| Crystal | Space group | Case | measured | Theory | Remark | Result |
|---|---|---|---|---|---|---|
| CoIrRuW | #47 | - | - | LAK | - | average volume per atom 13.7 A^3/atom |
| Nb4W3 | #160 | - | - | PET-OMat-S (machine-learned potential) | - | lowest zone-center optical phonon frequency (negative if imaginary) 22.31 cm⁻¹ |
| Pd7Se2 | #14 | -1.2% (010) biaxial strain | Pd7Se2 (P21/c): a = 5.495, b = 5.37, c = 9.441 Å (diffraction, on the paper's own axes) | PBEsol | - | lattice constant a 5.463 angstrom; lattice constant b 5.434 angstrom; c-axis length 9.243 angstrom; crystallographic density Dx 10.95 g cm⁻³; average nearest-neighbour interatomic distance 2.460 angstrom; min. Se–1NN distance 2.437 angstrom |
| InBi | Pmmn | - | - | WC | - | calculated energy gap 0.00 eV |
| ε-CoSi | - | P = 4 GPa | - | MACE-MPA-0 (machine-learned potential) | - | average volume per atom 10.6 A^3/atom |
| ZnMg3O4 | #123 | - | - | PBEsol | - | average volume per atom 9.7 A^3/atom |
| Zn3As2S2Cl8 | #12 | P = 4 GPa | - | PBEsol | - | average volume per atom 20.0 A^3/atom |
| KSc2CrF10 | Pmma | - | - | PBE+U | - | lattice constant a 7.889 angstrom; lattice constant b 7.589 angstrom; c-axis length 6.578 angstrom |
| GeSi9 | #119 | - | - | GFN1-xTB (tight binding) | - | average volume per atom 22.2 A^3/atom |
| Hg3CdTe4 | #115 | applied [100]–[001] shear of +3% | - | PBEsol | - | lowest zone-center optical phonon frequency (negative if imaginary) 19.07 cm⁻¹ |
| PdPtF8 | #5 | ε = +1% along [100], all other strain components zero | - | PBE | doubtful | hole effective mass (harmonic mean over directions) 3.281 m_0 |
| Li8Cu3Co2O10 | Cm | - | - | PBE+U | - | lattice constant a 6.758 angstrom; lattice constant b 13.79 angstrom; c-axis length 5.308 angstrom; conventional unit cell angle β 108.9 deg |
| rock salt HfC | - | -1% (001) biaxial strain | - | PET-OMat-S (machine-learned potential) | - | lowest zone-center optical phonon frequency (negative if imaginary) 356.7 cm⁻¹ |
| ScGdO3 | #156 | - | - | LDA | - | largest local spin magnetic moment μ_spin 6.765 μB |
| TiHfSe4 | #164 | using the HfTiS4 cell parameters | - | LDA | - | average DOS within approximately ±0.2 eV of the Fermi level 0.252 states/eV per atom |
| InZnAlO4 | #160 | - | - | PBEsol | - | electron band mass 0.26 m_0 |